DFT results

hexagonal close-packed platinum, (10-10) surface, 9.6 Å slab / PET-MAD-S 1.6 (machine-learned potential) / surface energy σ: 1.21 J/m² [observed: Pt (Fm-3m): mean surface energy 2.49 J/m² (by extrapolating the liquid's surface tension to 0 K)]
Co2 Mo1 Si2 V1 (Pmn21), (100) surface, 7.1 Å slab / DFT (PBEsol) / surface energy σ: 3.30 J/m²
As3 Hg2 I1 (C2/c), (001) surface, 4.2 Å slab / PET-OMat-S (machine-learned potential) / surface energy σ: 0.16 J/m²
ZrTiO4 (Pmma), (100) surface, 5.8 Å film / SevenNet-l3i5+D3(BJ) (machine-learned potential) / surface energy σ: 0.98 J/m²
Sc2ZnPb (P4/mmm), (110) surface, 9.8 Å film / DFT (PBEsol) / surface energy σ: 1.04 J/m²
stishovite (silica), (110) surface, 6.0 Å slab / DFT (PBE) / surface energy σ: 0.75 J/m² [observed: SiO2 (amorphous): mean surface energy 0.26 J/m² (296 K, total surface energy (enthalpy), heat of solution)]
Al2 C1 N1 Ti4 (P-3m1), (10-10) surface, 5.2 Å slab / DFT (LDA) (remark: doubtful: it includes the strain energy of another functional's geometry) / surface energy σ: 2.81 J/m²
CaN2 (I4/mmm), (100) surface, 7.2 Å film / PBE+D3 / surface energy σ: 0.82 J/m²